{"formula": "rock-salt KCl", "sg": "Fm-3m", "experimental value": "volume 31.15 Å³/atom (diffraction)", "xc": "SCAN", "volume [Å³ per atom]": 30.7}
{"formula": "AlB₇P₈", "sg": "Pmm2", "xc": "rev-vdW-DF2", "volume [Å³ per atom]": 16.9}
{"formula": "Zr₂Hf₃B₄N", "sg": "R3m", "xc": "DFT (PBEsol)", "volume [Å³ per atom]": 13.4}
{"formula": "FeRbP₃O₉", "sg": "R3", "xc": "PBE+U", "volume [Å³ per atom]": 16.7}
{"formula": "Mn₃Ge", "sg": "Pm-3m", "xc": "MS2", "volume [Å³ per atom]": 12.1}
{"formula": "Li₂PdBr₄ (lithium tetrabromopalladate(II))", "sg": "P4/mmm", "xc": "DFT (PBE)", "volume [Å³ per atom]": 27.2}
{"formula": "TiLaSi", "sg": "I4₁md", "xc": "DFT-LDA", "volume [Å³ per atom]": 22.5}
{"formula": "Ge3Hf3N8", "sg": "C2", "xc": "DFT (PBEsol)", "volume [Å³ per atom]": 12.3}
{"formula": "TaNbO4", "sg": "Cmmm", "case": "at 5 GPa", "xc": "DFT (PBEsol)", "volume [Å³ per atom]": 11.5}
{"formula": "HgBaO₂", "sg": "R-3m", "experimental value": "HgBaO2 (P6322): volume 20.59 Å³/atom (diffraction)", "xc": "r2SCAN meta-GGA", "volume [Å³ per atom]": 23.8}
{"formula": "LuYMgGe₂", "sg": "Cmmm", "xc": "SevenNet-l3i5 (machine-learned potential)", "volume [Å³ per atom]": 21.9}
{"formula": "Co₅Y", "sg": "P6/mmm", "case": "under biaxial strain of -1% in the (10-10) plane", "experimental value": "unstrained Co5Y (P6/mmm): volume 14.06 Å³/atom (diffraction)", "xc": "DFT (PBE)", "volume [Å³ per atom]": 13.6}
{"formula": "In₂SbAs", "sg": "R3m", "xc": "DFT (PBEsol)", "volume [Å³ per atom]": 31.4}
{"formula": "AgBiPCl", "sg": "Pm", "case": "at 1.5 GPa", "xc": "DFT (PBE)", "volume [Å³ per atom]": 22.9}
{"formula": "CaFCl", "sg": "P6₃/mmc", "case": "under biaxial strain of -1% in the (11-20) plane", "experimental value": "unstrained CaFCl (P4/nmm): volume 17.23 Å³/atom (diffraction)", "xc": "PBE+D3(BJ)", "volume [Å³ per atom]": 18.0}
{"formula": "Ga₂InP₂As", "sg": "Imm2", "case": "-1.2% [100] uniaxial strain", "xc": "MACE-MPA-0 (machine-learned potential)", "volume [Å³ per atom]": 23.5}